Calculated properties

Within DD-r2SCANH with spin-orbit coupling, ZnSb2O6 (zinc antimonate) in P4_2/mnm, No. 136 (on the r2SCAN structure) is found to have a theoretical lowest direct bandgap of 3.83 eV. When it is measured, the band gap is 3.35 eV (powder, UV-vis diffuse reflectance).
Within r2SCANh, Zn2Mo3O8 in P6_3mc, No. 186 is found to have an atomic volume of 10.9 Å³/atom. When it is measured, the volume is 11.06 Å³/atom (293 K, diffraction).
chalcopyrite silver indium sulfide in I-42d, No. 122 was studied in vdW-DF3-opt2, where its atomic volume equals 24.5 Å³/atom. As measured, it has a volume of 24.16 Å³/atom (diffraction).
Within HSEsol, La4FeSb2S10 in Pbcm, No. 57 is found to have an atomic volume of 21.9 Å³/atom. As measured, it has a volume of 22.43 Å³/atom (293 K, diffraction).
Mn4Nb2O9 in P-3c1, No. 165 was studied in r2SCAN+rVV10, where its spin moment of manganese equals 4.08 Bohr magnetons. Experiment gives it an ordered moment of 5 μB (trigonal, for Mn, 4.2 K).
nine-layer rhombohedral barium ruthenate was studied in DFT (r2SCAN), where its spin moment of ruthenium equals 0.87 Bohr magnetons.
Within BEEF-vdW, WCl4 (tungsten tetrachloride) in C2/m, No. 12 is found to have an enthalpy of formation of -0.95 eV per atom. Measurements on it find a formation enthalpy of -448 kJ/mol, or -0.929 eV/atom (298 K).
Ba9SrTi10O30 in P4 was studied in r2SCAN+D3, where its enthalpy of formation equals -3.46 eV per atom.
NaSc(SeO3)2 in Pnma, No. 62 was studied in hybrid DFT (HSE06), where its enthalpy of formation equals -1.77 eV per atom.
Ba3P3O10Cl in Pca2_1, No. 29 was studied in LAK, where its lattice parameter along the a axis equals 14.319 Å, its unit cell dimension b equals 5.636 Å and its cell length c equals 14.220 Å. When it is measured, a = 14.277, b = 5.597, c = 14.159 Å (293 K, diffraction, on the paper's own axes).
Within r2SCAN+D3, Pb4V2O4(Se2O5)(SeO3)4 in Fdd2, No. 43 is found to have an atomic volume of 14.9 Å³/atom. In the lab, it shows a volume of 15.07 Å³/atom (296 K, diffraction).
Within r2SCANh, Zr2Ga in I4/mcm, No. 140 is found to have an atomic volume of 20.3 Å³/atom. Experiment gives Zr2Ga (I4/mcm) a volume of 20.39 Å³/atom (diffraction).
Within PET-OMat (a learned potential that was trained on PBE), at its own relaxed structure and not DFT's, FeB-type HfSi in Pnma is found to have an enthalpy of formation of -0.81 eV per atom. Measurements on HfSi (Pnma) find a formation enthalpy of -34 kcal/mol (298 K, listed as formation energy).
VOCl in Pmmn was studied in DFT (r2SCAN), where its spin moment of vanadium equals 1.50 Bohr magnetons. When VOCl (Pmmn) is measured, the ordered moment is 1.48 μB (orthorhombic, for V, 4 K).
Within DFT (LDA), BaLa2ZnO5 in I4/mcm (remark: of the electrons alone, at long wavelengths) is found to have a refractive index of 2.21 and an optical birefringence of 0.0307.
K2PdSe10 in Pbam, No. 55 was studied in revTPSS, where its lattice parameter along the a axis equals 8.414 Å, its unit cell dimension b equals 16.601 Å and its cell length c equals 11.203 Å.
Within DFT (r2SCAN), ferroelectric sodium nitrite is found to have a C33 of 71.7 GPa, a C44 of 15.2 GPa and a C66 of 10.3 GPa.
BaMn2Sb2 in I4/mmm, No. 139 was studied in MS2, where its longitudinal sound speed equals 3.33 km s⁻¹, its shear wave velocity equals 1.86 km s⁻¹ and its Debye temperature (Θ_D) equals 203 K. When it is measured, the Debye temperature is 207 K (tetragonal ThCr2Si2-type, calorimetric, PPMS calorimetry).
Within MS2, LaAuSb2 in P4/nmm, No. 129 is found to have a lattice parameter along the a axis of 4.429 Å and a cell length c of 10.422 Å. Experiment gives it a = 4.434, c = 10.472 Å (tetragonal ZrCuSi2 type, powder XRD).
Ba3Ho2P4S16 in Pbcn, No. 60 was studied in vdW-DF3-opt2 (remark: 4f levels left out), where its theoretical lowest direct bandgap equals 2.23 eV.
Within r2SCAN0, beta-Bi2Mo2O9 is found to have a lattice parameter along the a axis of 11.847 Å, a unit cell dimension b of 10.783 Å, a cell length c of 16.809 Å and a unit-cell angle β of 134.66 °.
Within PET-OMATPES (a learned potential that was trained on r2SCAN), at its own relaxed structure and not DFT's, Th7Rh3 in P6_3mc, No. 186 is found to have an atomic volume of 27.4 Å³/atom. Experimentally, it has a volume of 27.40 Å³/atom (diffraction).
Within BLYP, Ag4V2O7 (silver pyrovanadate) in Pbca, No. 61 (remark: it relaxed far from the starting structure) is found to have an enthalpy of formation of -1.49 eV per atom.
Ba2YInTe5 in Cmc21 was studied in vdW-DF2, where its theoretical lowest direct bandgap equals 0.53 eV. When it is measured, the band gap is 1.36 eV (powder, diffuse reflectance).
Within BLYP, α-magnesium is found to have a G (polycrystalline average) of 14.2 GPa, an aggregate Young's modulus of 37.1 GPa, a Poisson's ratio of a randomly oriented polycrystal of 0.303, a C11 of 51.9 GPa, a C12 of 22.1 GPa and a C13 of 21.5 GPa. Measurements on it find a shear modulus of 16.2 GPa, a Young's modulus of 44 GPa (hcp), a Poisson's ratio of 0.291, a C11 of 59.5 GPa (hcp), a C12 of 26.2 GPa (hexagonal, single crystal, 293 K, ultrasonic) and a C13 of 21.7 GPa.
Within AM05, orthorhombic tungsten ditelluride (remark: it relaxed far from the starting structure; the same as without the splitting, since it is a metal in AM05) is found to have a highest zone-centre mode frequency (LO/TO splitting included) of 245 cm⁻¹.
ceria (cerium dioxide) was studied in optB86b-vdW, where its TO phonon frequency at Γ equals 275 cm⁻¹. In the lab, CeO2 (Fm-3m) shows a zone-centre TO phonon of 283 cm⁻¹ (fluorite, ceramic, F1u mode, IR reflectivity fit).
Within DFT (PBE), RbBiGeS4 in P2_1/c, No. 14 is found to have an enthalpy of formation of -0.65 eV per atom.
villiaumite (sodium fluoride) was studied in PET-OMAD, harmonic, on a structure that the potential relaxed and DFT didn't, where its TO phonon frequency at Γ equals 237 cm⁻¹. When it is measured, the zone-centre TO phonon is 244 cm⁻¹ (cubic).
spinel Er2CdS4 was studied in HSEsol (remark: 4f levels left out), where its theoretical lowest direct bandgap equals 1.96 eV. When it is measured, the optical gap is 1.8 eV (spinel, approximate, optical absorption).
LaCuOSe (lanthanum copper oxyselenide) in P4/nmm, No. 129 was studied in HSE06+D3, where its lattice parameter along the a axis equals 4.005 Å and its cell length c equals 8.581 Å. As measured, it has a = 4.067, c = 8.797 Å (diffraction).
Within rVV10, Ba2V2Te2O11 in P2_1/m, No. 11 is found to have an enthalpy of formation of -2.34 eV per atom.